r²SCANh predicts that orthorhombic VGa₂O₄ (Imma) has a calculated band-gap energy of 0.35 eV.
HSE06+D3 gives rhombohedral Ga₂BaI₆ (R3) a calculated band-gap energy of 3.41 eV.
r²SCAN+U gives PbMn2F6 (P-31m) a calculated band-gap energy of 3.60 eV.
hybrid DFT (HSE06) gives monoclinic K₂Ti₄O₉ (potassium tetratitanate) (C2/m) a calculated band-gap energy of 4.82 eV. Experiment gives it a band gap of 3.54 eV (optical absorption edge).
hybrid DFT (HSE06) predicts that La2MgO4 (Cmce) has a calculated band-gap energy of 4.67 eV.
an optimally tuned hybrid with spin-orbit coupling gives spinel magnesium orthogermanate a calculated band-gap energy of 6.64 eV. Experiment gives Mg2GeO4 (spinel, Fd-3m) an optical gap of 5.1 eV (film, spectroscopic ellipsometry).
DFT (r2SCAN) predicts that cubic AlZn₂Pt (F4̄3m) has a calculated band-gap energy of 0.00 eV.
hybrid DFT (HSE06) predicts that Ge15TaTe8Se8 (P1) has a calculated band-gap energy of 0.37 eV.
DD-RSH-CAM gives Mg3BN3 (P63/mmc) a calculated band-gap energy of 3.54 eV.
hybrid DFT (HSE06) predicts that Na4TiO4 (P-1) has a calculated band-gap energy of 4.92 eV.
an optimally tuned hybrid with spin-orbit coupling predicts that tetragonal SnMgAg₂Se₄ (I4̄) has a calculated band-gap energy of 1.65 eV.
hybrid DFT (HSE06) predicts that monoclinic YAs₁₅O₂₄ (Pm) has a calculated band-gap energy of 3.44 eV.